Calculated properties

Formula & Case & experimental value & Method & Volume [Å³/atom] \\
\hline
tetragonal platinous sulfide & +0.5% biaxial strain in the (100) plane & unstrained PtS (P42/mmc): volume 18.36 Å³/atom (diffraction) & DFT-PBEsol & 18.4 \\